Calculated properties

formula	symmetry	method	formation energy [eV per atom]	experimental value
Ti₃Pt₄Al	Pmma, #51	r2SCAN meta-GGA	-0.99	-
C₁₂H₁₃N₃O₆	P2₁, #4	r²SCAN+rVV10	-0.26	-
CaV(CO₃)₂	R3̄, #148	r²SCAN+U	-2.21	-
Sr2PdPt2	C2/c	r2SCAN meta-GGA	-0.80	-
Fr2NpO3	Cmc21	r²SCAN+U	-2.45	-
Sc₄PdCu₂In	R3̄m, #166	r2SCAN meta-GGA	-0.48	-
Mn2AlB2	P4/mbm	r2SCAN meta-GGA	-0.36	-
Nb₂TeSe₃	P3m1, #156	r²SCAN+rVV10	-0.88	-
SrAu(SeO₃)₂	C2/c, #15	r2SCAN meta-GGA	-1.24	-
Fr₃Pu₂Cl₈	P1̄, #2	r²SCAN+rVV10	-2.36	-
Y4Ga3Sn	Pmm2	r2SCAN meta-GGA	-0.79	-
C14H9IN4O2	P21	r²SCAN+rVV10	0.07	-
Ca2Pt3Ge5	Ibam	r2SCAN meta-GGA	-0.74	-
EuHg₅	Cmmm, #65	r2SCAN meta-GGA	-0.32	-
AcCI	C2/m, #12	r²SCAN+rVV10	-1.04	-
C9H8BrIOSe	P21	r²SCAN+rVV10	-0.01	-
Sc₇Fe₂Se₂	Imm2, #44	r2SCAN meta-GGA	-0.68	-
PdCuIn₄	I422, #97	r2SCAN meta-GGA	-0.23	-
LaMn₂B₂	I4/mmm, #139	r2SCAN meta-GGA	-0.28	-
RbNiPdF6	C2	r²SCAN+U	-2.12	-
LaMgIrIn₃	Pmma, #51	r2SCAN meta-GGA	-0.61	-
CdRhIO₆	P3̄1c, #163	r2SCAN meta-GGA	-0.77	-
ZrTe2	C2/m	r²SCAN+rVV10	-0.98	ZrTe2 (P-3m1): formation enthalpy = -294.1 kJ/mol (powder, 298.15 K, fluorine combustion calorimetry)
MnMoN₂	Pbcm, #57	r2SCAN meta-GGA	-0.64	-